DFT results

Task: estimate the r2SCAN0+SOC result for HP-bismuth(III) oxide (+1.6% biaxial strain in the (0001) plane, other dimensions held).
Answer: calculated smallest direct gap 3.728 eV, energy relative to the unstrained cell 2.738 meV/atom and mean in-plane stress, positive in tension 1.649 GPa
Experiment gives unstrained Bi2O3 (β, tetragonal, P-421c) a band gap of 2.58 eV.

Task: estimate the DFT-HSE06 result for ZnAl$_{2}$Se$_{4}$ (zinc aluminum selenide) in I$\bar{4}$2m (-2% biaxial strain in the (110) plane).
Answer: calculated smallest direct gap 2.898 eV, energy relative to the unstrained cell 6.459 meV/atom and mean in-plane stress, positive in tension -2.211 GPa
When unstrained ZnAl2Se4 (I-4) is measured, the band gap is 3.52 eV (13 K, optical energy gap).

Task: estimate the mTASK result for Ba$_{2}$LaNbO$_{6}$ in C2/m (+2% uniaxial strain along [010]).
Answer: calculated smallest direct gap 4.522 eV

Q: What does DFT-HSE06 give for rock-salt cadmium sulphide in Fm$\bar{3}$m (+0.5% biaxial strain in the (110) plane)?
A: The calculated smallest direct gap is 2.702 eV, the energy relative to the unstrained cell is 0.436 meV/atom and the mean in-plane stress, positive in tension is 0.686 GPa.
Measurements on unstrained CdS (hexagonal, P63mc) find a band gap of 2.42 eV.

Q: What does GW (G0W0@r2SCAN) give for KGeSb in P3m1?
A: The calculated smallest direct gap is 0.717 eV.

Task: estimate the DFT-HSE06 result for Li2CdZnSb2 in R3m.
Answer: calculated smallest direct gap 1.079 eV and hole mass (harmonic mean over directions) 0.144 m_e

Task: estimate the DFT-PBEsol result for MgHgO$_{2}$ in R$\bar{3}$m (+2% uniaxial strain along [1-100], other dimensions held).
Answer: calculated smallest direct gap 2.278 eV

Q: What does evGW@r2SCAN give for BaSr$_{5}$Si$_{2}$O$_{10}$ in Fmm2?
A: The calculated smallest direct gap is 6.129 eV.

Task: estimate the DFT-HSE06 result for Ca$_{2}$VN$_{3}$ in C2/c.
Answer: calculated smallest direct gap 1.791 eV

Q: What does DFT-HSE06 give for Na$_{2}$InGaS$_{4}$ in I$\bar{4}$?
A: The calculated smallest direct gap is 3.398 eV and the hole mass (harmonic mean over directions) is 0.710 m_e.

Q: What does DD-r2SCANH give for SbS$_{2}$ in C2/m?
A: The calculated smallest direct gap is 1.328 eV.

Task: estimate the DFT-PBEsol result for Ba2AlNbO6 in Fm-3m.
Answer: calculated smallest direct gap 3.090 eV

Q: What does r2SCAN0 give for InGaN$_{2}$ in I$\bar{4}$2d (-0.5% biaxial strain in the (001) plane)?
A: The calculated smallest direct gap is 2.431 eV.
When In0.5Ga0.5N (alloy, wurtzite, P63mc) is measured, the band gap is 1.75 eV (film, 295 K, optical absorption).

Task: estimate the QSGW result for Sc3AlN4 in Pm-3m.
Answer: calculated smallest direct gap 1.537 eV

Task: estimate the DD-PBE0 result for AlBr$_{2}$I in P$\bar{1}$ (at 2 GPa).
Answer: calculated smallest direct gap 5.114 eV

Task: estimate the WC result for NaSrLaBr6 in P3.
Answer: calculated smallest direct gap 3.175 eV

Task: estimate the DFT-HSE06 result for In$_{2}$LuAlS$_{6}$ in R3.
Answer: calculated smallest direct gap 2.562 eV

Q: What does DFT-HSE06 give for Rb$_{2}$InScS$_{4}$ in P$\bar{3}$m1?
A: The calculated smallest direct gap is 3.199 eV.

Task: estimate the r2SCAN+SOC result for wurtzite indium antimonide in P6$_{3}$mc (+5.4% shear strain between [1-100] and [0001]) (remark: doubtful: the gap is so narrow that the bands may be crossed or inverted).
Answer: calculated smallest direct gap 0.042 eV
In experiments on unstrained InSb (ZnS type, F-43m), the band gap is 0.17 eV (298 K).

Task: estimate the r2SCANh result for MgHgGe2As4 in I-4 (-1.2% uniaxial strain along [001]).
Answer: calculated smallest direct gap 0.788 eV, energy relative to the unstrained cell 0.541 meV/atom and uniaxial stress, positive in tension -0.576 GPa

Q: What does DD-r2SCANH give for cotunnite-type PbBr2 in Pnma?
A: The calculated smallest direct gap is 4.661 eV.
When it is measured, the optical gap is 3.97 eV (8 K, polarized reflectance).

Task: estimate the DFT-r2SCAN result for Ca$_{2}$ScNbO$_{6}$ in R$\bar{3}$.
Answer: calculated smallest direct gap 3.796 eV

Q: What does DD-PBE0+SOC give for HgP$_{2}$ in Pna2$_{1}$ (-0.75% uniaxial strain along [001])?
A: The calculated smallest direct gap is 1.754 eV.

Task: estimate the B1WC result for LiInAs in P$\bar{3}$m1 (on the lattice of LiInP).
Answer: calculated smallest direct gap 1.303 eV

Task: estimate the mBJ result for AlBN$_{2}$ in R3m (-0.75% uniaxial strain along [0001]).
Answer: calculated smallest direct gap 5.370 eV

Q: What does DD-r2SCANH give for GeO$_{2}$ (germania) in I4/m?
A: The calculated smallest direct gap is 6.675 eV.
When GeO2 (rutile, P42/mnm) is measured, the band gap is 4.68 eV.

Q: What does DFT-HSE06 give for Cu$_{2}$HgSiSSe$_{3}$ in Cm?
A: The calculated smallest direct gap is 1.164 eV and the hole mass (harmonic mean over directions) is 0.330 m_e.

Task: estimate the DD-r2SCANH result for MgCN$_{2}$ (magnesium cyanamide) in R$\bar{3}$m (-0.5% uniaxial strain along [0001]).
Answer: calculated smallest direct gap 7.214 eV

Q: What does DFT-PBEsol give for In$_{2}$Si$_{2}$S$_{3}$O$_{3}$ in P1 (-2% uniaxial strain along [001])?
A: The calculated smallest direct gap is 1.738 eV.

Task: estimate the HISS result for Hf$_{2}$Sn$_{3}$S$_{10}$ in P$\bar{3}$m1.
Answer: calculated smallest direct gap 2.839 eV

Task: estimate the DFT-HSE06 result for Zn$_{2}$Cd$_{3}$SeS$_{4}$ in Cm.
Answer: calculated smallest direct gap 2.262 eV

Q: What does HISS give for CdZnSe$_{2}$ in P6$_{3}$mc (on the lattice of HgZnSe2)?
A: The calculated smallest direct gap is 2.066 eV.
Measurements on unstrained CdZnSe2 (alloy, F-43m) find a band gap of 2.1 eV (experimental value quoted from Adachi's 2009 compilation).